optPBE-vdW gives orthorhombic In₃AlP₂As₂ [#38] (+1.5% uniaxial strain along [001]) a frequency of the lowest Γ-point optical mode (negative values denote imaginary frequencies) of 44.86 1/cm.
PET-MAD-S 1.6 (machine-learned potential) predicts that tetragonal tungsten digermanide (WGe₂) [#139] (+1% uniaxial strain along [110]) has a frequency of the lowest Γ-point optical mode (negative values denote imaginary frequencies) of 157.1 1/cm.
LDA gives trigonal germanium monophosphide (GeP) [#164] a theoretical band-gap energy of 0.00 eV. In the lab, GeP (C2/m) shows a band gap of 0.9 eV.
rVV10 predicts that SnCdTe2 [P3m1] has a ΔE_f of -0.18 eV atom⁻¹.
HSE06+BSE predicts that tetragonal hafnium germanate (HfGeO₄) [#119] (on the lattice of HfSnO4) has a lowest direct exciton binding energy of 0.565 eV, a photon energy of the first optically allowed exciton resonance of 3.325 eV and a real part of the complex refractive index at 589 nm with excitonic effects of 2.152.
B1WC predicts that orthorhombic InGa₃P₃As [#38] has a theoretical band-gap energy of 1.79 eV.
r2SCAN predicts that tetragonal yttrium platinum telluride YPt₅Te [#123] has an e-ph resistivity at 300 K (I ∥ ab) of 36.47 μΩ·cm, a phonon contribution to the c-axis resistivity at 300 K of 32.81 μΩ·cm, an e-ph coupling constant of 0.416 and a mean free path of electrons at 300 K of 6.526 nm.
PBEsol gives tetragonal Ta-Ag-Ni compound TaAgNi₂ [#139] a D(E) averaged from about 0.2 eV below to about 0.2 eV above E_F of 0.935 states/eV per atom, an average Fermi velocity of 2.189 10⁵ m/s, a Voigt–Reuss–Hill shear modulus of 49.85 GPa, a VRH-averaged elastic modulus E of 138.7 GPa, a c11 of 272.3 GPa and a c12 of 158.5 GPa.
PBEsol+DMFT predicts that hexagonal titanium(III) nitride (TiN) [#189] has a largest lasting magnetic moment of any d shell in the paramagnetic regime of 0.184 μB, a maximum instantaneous local moment of a d shell of 1.457 μB and an effective mass enhancement of 1.188.
PBEsol+DMFT gives tetragonal Ti-Mn-Fe compound Ti₃Mn₂Fe [#123] (-3% biaxial strain in the (001) plane) a largest lasting magnetic moment of any d shell in the paramagnetic regime of 0.361 μB, a maximum instantaneous local moment of a d shell of 1.902 μB and an effective mass enhancement of 1.342.
PET-OMat-S (machine-learned potential) predicts that TaGaAl2 [I4/mmm] has a c44 of 79.23 GPa, a ν_VRH of 0.256, a longitudinal sound speed in the polycrystalline material of 5.374 km s⁻¹, a transverse wave speed c_T in a polycrystalline solid of 3.077 km s⁻¹ and a Debye temperature from elastic constants of 403.6 K.
PET-MAD-S 1.6 (machine-learned potential) predicts that monoclinic Sr₂Lu₂Cu₂Se₃S₃ [#8] (+3% uniaxial strain along [010]) has an E_strained − E_unstrained of 6.973 meV/atom and a uniaxial tensile stress (negative in compression) of 3.312 GPa.
r2SCAN gives trigonal CSi₃ [#164] a ρ of 2.716 g/cm3, a mean distance to the closest neighbouring atom of 2.024 Å, a lattice parameter along the a axis of 3.404 Å, a unit cell dimension c of 11.73 Å and an avg. NN distance at the C site (4 neighbors) of 2.009 Å.
HSE06 gives rhombohedral CdGaSbSe [#160] a frequency of the lowest Γ-point optical mode (negative values denote imaginary frequencies) of 42.77 1/cm.
rSCAN predicts that trigonal Ga-Pt compound Ga₃Pt₂ [#164] has a theoretical band-gap energy of 0.00 eV.
HSE06 predicts that Ba4Hf3PbO12 [P4/mmm] has a theoretical band-gap energy of 2.09 eV.